DFT results

SevenNet-l3i5 (machine-learned potential) predicts that InGaZnO4 (indium gallium zinc oxide) [R3m, No. 160] (under biaxial strain of +1.2% in the (0001) plane) has a cell volume per atom of 12.3 Å3/atom.
r2SCAN gives rock-salt gadolinium mononitride (external pressure of 4 GPa) an electronic DOS in a window of about ±0.2 eV centered on the Fermi energy of 0.032 states/eV per atom, a spin polarisation near the Fermi level of 99.84 % and a largest on-site spin moment of 6.791 μB. Experimentally, GdN (Fm-3m) has an ordered moment of 7 μB (film, 79.4 nm, for Gd, SQUID saturation magnetisation).
MACE-MPA-0 (machine-learned potential) gives TiVC [R3m, No. 160] a formation energy of -0.54 eV per atom.
PBEsol predicts that α-GeTe [R3m] has a bulk modulus of 41 GPa. As measured, it has a bulk modulus of 49.9 GPa.
PBEsol predicts that GeSiC2 [P3m1, No. 156] (under biaxial strain of +2.4% in the (11-20) plane) has a cell volume per atom of 11.6 Å3/atom.
GFN1-xTB (tight binding) predicts that SnGe2Si5 [P3m1, No. 156] (under biaxial strain of +0.8% in the (0001) plane) has an electronic DOS in a window of about ±0.2 eV centered on the Fermi energy of 0.088 states/eV per atom, a strain-induced change in total energy of 1.342 meV/atom and an avg. in-plane stress (+ = tension) of 1.173 GPa.
B3LYP predicts that KAg2PS4 [I-42m, No. 121] (under biaxial strain of +1% in the (100) plane) has a theoretical bandgap of 2.64 eV. As measured, unstrained KAg2PS4 (I-42m) has a band gap of 2.92 eV (powder, optical absorption edge).
r2SCAN+rVV10 predicts that Cu2WS2Se2 [Fmm2, No. 42] (+1.6% strain applied along the [010] axis) has a theoretical minimum direct band gap of 1.445 eV.
LDA predicts that H2PbFe2As2O10 [C2/m, No. 12] (FM spin arrangement) has a magnetization M of 0.59 μB/atom.
r2SCAN predicts that LuCuSn [P63mc, No. 186] ((10-10) biaxial strain, ε∥ = +1.6%, ε⊥ = 0) has an average nearest-neighbor distance ⟨dNN⟩ of 2.741 Å, a shortest Sn–neighbor distance in the first coordination shell of 2.687 Å and a longest Sn bond length in the first coordination shell of 3.257 Å.
GW (G0W0 from PBE) predicts that Ge4SSe2Te [Pm, No. 6] has a theoretical bandgap of 0.84 eV.
WC predicts that Hf3NbO8 [Cmmm, No. 65] (remark: doubtful) has an electronic DOS in a window of about ±0.4 eV centered on the Fermi energy of 0.336 states/eV per atom.
PBEsol gives Ge3Si5 [Amm2] a formation energy of 0.01 eV per atom.
LDA gives RbLiTa2O6 [Pmm2, No. 25] (remark: doubtful) a hole effective mass mh* harmonically averaged over directions of 1.647 m0.
PBEsol predicts that InGa2P2As [P3m1, No. 156] has a cell volume per atom of 22.7 Å3/atom.
PET-OMat-S+D3(BJ) (machine-learned potential) predicts that GaAlN2 [P3m1] (-1% uniaxial strain along [0001]) has a cell volume per atom of 10.9 Å3/atom.